Computed values

At the r2SCAN meta-GGA level, the (0001) surface of MgAs2O6 (space group P-31m) shows a surface energy per unit area of 1.07 J m-2.
At the HSE06 hybrid DFT level, SiN2 (space group Pa-3) shows a calculated energy gap of 6.76 eV.
According to r2SCAN meta-GGA, MnIn3 (space group P42/mnm) has a bulk modulus K of 45 GPa.
According to r2SCAN+rVV10, PbSc3N2 (space group P63/mmc) has an atomic volume of 15.2 Å³ per atom.
According to r2SCAN meta-GGA, ScAu3 (space group Pm-3m) has an atomic volume of 18.3 Å³ per atom.
At the r2SCAN meta-GGA level, the Lu-Mn-Sn compound LuMnSn2 (space group Pbam) shows an elastic shear modulus of 46 GPa and an elastic modulus of 113 GPa.
At the r2SCAN meta-GGA level, the radium palladium phosphide RaPd3P2 (space group C2/m) shows a net spin moment of 0.00 Bohr magnetons per atom.
According to r2SCAN meta-GGA, the (10-12) surface of MnFe4Ga (space group P-3m1) has a work function Φ of 3.97 eV.
At the HSE06 hybrid DFT level, the calcium vanadium oxide Ca5V3O12 (space group Pnma) shows a calculated energy gap of 0.62 eV.
According to r2SCAN meta-GGA, C40 VSi2 (space group P6_422) has an atomic volume of 12.5 Å³ per atom. When VSi2 (P6422) is measured, the volume is 12.82 Å³/atom (diffraction).
According to r2SCAN meta-GGA, the potassium barium niobium oxide K4BaNb5O15 (space group C2/m) has a crystallographic density D_x of 5.11 g cm⁻³, an energy above the convex hull of competing phases of -1 meV atom⁻¹, a cohesive energy (E_coh) of 6.07 eV/atom and a density of states at the Fermi energy of 0.15 per eV per atom.
According to r2SCAN+U, the manganese palladium oxide MnPdO4 (space group P2/m) has an E_form of -1.16 eV/atom.
According to r2SCAN meta-GGA, the manganese nickel phosphide Mn6Ni16P7 (space group Fm-3m) has a crystallographic density D_x of 7.59 g cm⁻³, an energy above the convex hull of competing phases of -29 meV atom⁻¹ and a density of states at the Fermi energy of 0.22 per eV per atom.
According to r2SCAN+U, orthorhombic BiFeO3 has a crystallographic density D_x of 8.64 g cm⁻³ and an energy above the convex hull of competing phases of 23 meV atom⁻¹. As measured, BiFeO3 (R3c) has a density of 8.38 g/cm³ (bulk).
At the r2SCAN meta-GGA level, the (201) surface of Ca5Al2Bi6 (space group Pbam) shows a work function Φ of 4.02 eV.
According to r2SCAN+rVV10, erniggliite (Tl2SnAs2S6) has an atomic volume of 25.2 Å³ per atom. Experiment gives Tl2SnAs2S6 (P-3) a volume of 25.17 Å³/atom (diffraction).
According to r2SCAN meta-GGA, the (100) facet of barium titanium oxide Ba2Ti6O13 (space group C2/m) (remark: may be polar) has a surface energy per unit area of 0.94 J m-2.
According to HSE06 hybrid DFT, the copper cadmium gallium telluride CuCd2GaTe4 (space group I-4) has a calculated lowest direct bandgap of 1.26 eV, a crystallographic density D_x of 5.77 g cm⁻³ and an energy above the convex hull of competing phases of 12 meV atom⁻¹.
According to r2SCAN meta-GGA, Sr4PbO6 (space group R-3c) has a calculated lowest direct bandgap of 2.69 eV.
According to HSE06 hybrid DFT, ordered In0.5Al0.5N (space group Pmc2_1) has a calculated lowest direct bandgap of 2.51 eV. Experiment gives In0.5Al0.5N (alloy, wurtzite, P63mc) an optical gap of 2.56 eV (film, sputtered on sapphire, degenerate n-type 10^20-10^21 cm-3, Burstein-Moss shifted).
According to r2SCAN+DMFT at 600 K with a fixed double counting, the Zr-Ir-Al compound Zr2IrAl3 (space group R-3m) (double counting: fixed, bands: r2scan, kelvin: 600) has a percentage of magnetic-ion-derived states at the poorer edge of the DMFT gap E_g, reported as 0 if E_g is zero or set by a wide band of 0.00 %.
According to r2SCAN+rVV10, MnGe2Se4 (space group R-3m) has an elastic shear modulus of 23 GPa and an elastic modulus of 58 GPa.
According to r2SCAN meta-GGA, the (31-1) facet of zirconium niobium carbide Zr2Nb2C3 (space group C2/m) has a work function Φ of 3.77 eV.
At the r2SCAN+rVV10 level, the (110) facet of zinc manganese sulfide Zn3MnS4 (space group I-42m) shows a surface energy per unit area of 0.71 J m-2.